Calculated properties

At the MS0 level, trigonal Ge₃Si₂Sn (P3m1, #156) (-1.5% biaxial strain in the (0001) plane, other dimensions held) shows an energy relative to the unstrained cell of 7.542 meV/atom and a mean in-plane stress, positive in tension of -3.106 GPa.
According to PBEsol, LiThNTe (R-3m) has a lowest optical phonon at the zone centre (negative if imaginary) of 67.87 cm⁻¹.
According to PBEsol, monoclinic Ca₂CoLa₄Ni₃ (Cm, #8) (+2% biaxial strain in the (001) plane) has a density of states within about 0.2 eV of the Fermi level of 0.841 states/eV per atom, an energy relative to the unstrained cell of 4.779 meV/atom and a mean in-plane stress, positive in tension of 1.376 GPa.
At the MACE-MPA-0 (machine-learned potential) level, tetragonal Ba₂BiKO (P4/mmm, #123) shows a volume of 32 Å³/atom.
According to r2SCAN, TiV2MoO6 (R3) (-1.2% biaxial strain in the (11-20) plane) (remark: doubtful; without LO-TO splitting) has a top optical phonon of 632 cm-1.
At the vdW-DF2 level, rhombohedral Al₃B₂N₅ (R3m, #160) (remark: doubtful: it includes the strain energy of another functional's geometry) shows an energy of formation of -1.3 eV/atom.
According to PET-OMat-S (machine-learned potential), rhombohedral Ni₄W (R3̄m, #166) has a bulk modulus of 206 GPa.
According to PET-OMat-S+D3(BJ) (machine-learned potential), monoclinic ClI₃S₄Sb₄ (Cm, #8) has a bulk modulus of 23 GPa.
At the LDA level, tetragonal Pd₂Pt (I4/mmm, #139) shows a volume of 14 Å³/atom.
At the PBEsol level, antifluorite Li₂Te (-1.5% biaxial strain in the (001) plane) (remark: without LO-TO splitting) shows a top optical phonon of 318 cm-1.
According to LDA, cubic CoSiV (F4̄3m, #216) (+2.4% biaxial strain in the (001) plane, other dimensions held) has a calculated smallest direct gap of 0.842 eV.
At the LDA level, trigonal Ta₃TiW₂ (P3m1, #156) shows a calculated band gap of 0.0 eV.
At the r2SCAN level, monoclinic BiIn₂SbSe₄ (P2/m, #10) shows a volume of 28 Å³/atom.
According to r2SCAN, rhombohedral Cd₃MgSeTe₃ (R3m, #160) has a mean electron mass of 0.13 m_e.
According to GAM, tetragonal MgSe (P4₂/mnm, #136) has a volume of 29 Å³/atom.
At the r2SCAN level, tetragonal ordered AgBr₀.₂I₀.₈ (I4/mmm, #139) (+2% biaxial strain in the (110) plane) shows an energy relative to the unstrained cell of 3.523 meV/atom and a mean in-plane stress, positive in tension of 0.946 GPa.
At the MACE-MPA-0 (machine-learned potential) level, tetragonal LiZn₉ (P4/mmm, #123) shows a lowest optical phonon at the zone centre (negative if imaginary) of 21.25 cm⁻¹.
According to LDA, cubic ordered Mg₀.₇₅Zn₁.₂₅Ge (P4̄3m, #215) has an energy of formation of 0.0 eV/atom.
According to HISS+SOC, HfTi4S4Se6 (P3m1) (-3.6% uniaxial strain along [1-100], other dimensions held) has a density of states within about 0.4 eV of the Fermi level of 0.135 states/eV per atom.
According to AM05, LuNiGa (P-6m2) (on the lattice of LaNiGa) has a net moment of 0.0 μB/atom.
At the PBEsol level, tetragonal BiBr₄Lu₃O₄ (I4mm, #107) (remark: doubtful: it includes the strain energy of another functional's geometry) shows an energy of mixing from LuOBr and BiOBr in the P4/nmm structure of 25.25 meV/atom.
According to WC, B1 CCr (+1.6% biaxial strain in the (110) plane, other dimensions held) has a net moment of 0.8 μB/atom.
At the OFR2 level, NbC (P-6m2) shows a volume of 12 Å³/atom. Measurements on NbC (Fm-3m) find a volume of 11.16 Å³/atom (diffraction).
At the vdW-DF2 level, SnZnSe2 (P63mc) shows an energy of formation of -0.5 eV/atom.